Q: What does N12 give for Ti2HfGeO8 [P2/m, #10]?
A: The computed bandgap energy is 1.72 eV.

Task: estimate the HISS result for CaZr2Ag2 [I4/mmm].
Answer: computed bandgap energy 0.00 eV

Task: estimate the DFT-PBEsol result for Ni2LaAs2 [I4/mmm, #139] ((001) in-plane biaxial strain of +1.5%) (remark: without LO-TO splitting).
Answer: highest phonon wavenumber at q = 0 (without LO–TO splitting) 240 cm⁻¹

Q: What does DFT-PBEsol give for MgTe [F-43m] (+2.4% biaxial strain in the (001) plane, other dimensions held)?
A: The E_strained − E_unstrained is 8.831 meV atom⁻¹ and the avg. in-plane stress (+ = tension) is 1.685 GPa.

Q: What does PET-OMat-S (machine-learned potential) give for Fe3Al (triiron aluminide) [Fm-3m, #225] ((111) in-plane biaxial strain of +1.2%)?
A: The E_strained − E_unstrained is 3.480 meV atom⁻¹ and the avg. in-plane stress (+ = tension) is 3.857 GPa.

Q: What does WC give for BaP [P-6m2, #187]?
A: The computed bandgap energy is 0.40 eV.

Task: estimate the r2SCAN+SOC result for Pt2Mo [Immm, #71] ((100) in-plane biaxial strain of +1.6%).
Answer: average DOS within approximately ±0.2 eV of the Fermi level 0.616 states/eV per atom, mean magnitude of the group velocity on the Fermi surface 4.982 10⁵ m/s, E_strained − E_unstrained 13.22 meV atom⁻¹ and avg. in-plane stress (+ = tension) 8.589 GPa

Q: What does optB86b-vdW give for ZnCuY2 [P4/mmm, #123]?
A: The heat of formation is -0.32 eV/atom.

Task: estimate the DFT (r2SCAN) result for CdLiRbO2 [C2/m, #12] ((001) in-plane biaxial strain of +2%).
Answer: E_strained − E_unstrained 4.238 meV atom⁻¹ and avg. in-plane stress (+ = tension) 2.045 GPa

Task: estimate the PET-MAD-S 1.6 (machine-learned potential) result for SnZn2SiN4 [I-4, #82].
Answer: average volume per atom 11.8 Å³ per atom

Q: What does DFT-PBEsol give for Al5P2As3 [I-4m2] (remark: doubtful)?
A: The electron effective mass m* is 0.32 mₑ.

Q: What does r2SCAN+D3(BJ) give for ZrAl2N2 [C2/m, #12]?
A: The average volume per atom is 11.5 Å³ per atom.

Q: What does DD-r2SCANH give for SrTe (strontium telluride) [P6_3/mmc, #194] (at a pressure of 1.5 GPa)?
A: The computed Eg (direct) is 3.406 eV.
Measurements on SrTe (Fm-3m) at ambient pressure find a smallest direct gap of 3.6 eV (optical spectroscopy).

Task: estimate the DFT (r2SCAN) result for GaAl3In2As4Sb2 [Cm, #8].
Answer: calculated density 4.780 g cm⁻³, ⟨dNN⟩ 2.536 Å, length of lattice vector a 18.43 Å, cell length b 4.227 Å, lattice constant c 8.475 Å and β (conventional cell) 103.6 °

Task: estimate the SevenNet-0 (machine-learned potential) result for CaLa2InS [P4/mmm].
Answer: bulk modulus 55 GPa

Q: What does hybrid DFT (HSE06) give for WSe3 [Im-3]?
A: The computed bandgap energy is 0.00 eV.

Task: estimate the DFT (r2SCAN) result for Mg5Cd2Se7 [R3m, #160] (remark: without LO-TO splitting).
Answer: highest phonon wavenumber at q = 0 (without LO–TO splitting) 331 cm⁻¹

Q: What does DFT (r2SCAN) give for D019 SnFe3 [P6_3/mmc, #194] ([11-20]–[0001] shear strain: +1.8%)?
A: The lowest optical-branch frequency at the BZ center (negative for an imaginary mode) is 100.9 cm⁻¹.

Q: What does r2SCAN+SOC give for Ba2TaSnO6 [P4/mmm]?
A: The computed bandgap energy is 0.00 eV.

Q: What does r2SCAN+D3(BJ) give for orthorhombic calcium metagermanate perovskite?
A: The lowest optical-branch frequency at the BZ center (negative for an imaginary mode) is 151.8 cm⁻¹, the average high-frequency dielectric constant is 4.046 and the long-wavelength index of refraction (isotropic average) is 2.011.

Task: estimate the DFT (LDA) result for ZnCdBe2Te4 [I-4, #82].
Answer: computed Eg (direct) 1.863 eV

Task: estimate the SevenNet-0 (machine-learned potential) result for Pb3TeO4I2 [Amm2].
Answer: lowest optical-branch frequency at the BZ center (negative for an imaginary mode) 37.81 cm⁻¹

Task: estimate the rVV10 result for AsAt3 [R-3].
Answer: average volume per atom 40.5 Å³ per atom

Q: What does DFT (r2SCAN) give for MgGeP2O8 [C2/m] (+1% uniaxial strain along [001])?
A: The E_strained − E_unstrained is 0.364 meV atom⁻¹ and the longitudinal stress in uniaxial tension (+) or compression (−) is 1.114 GPa.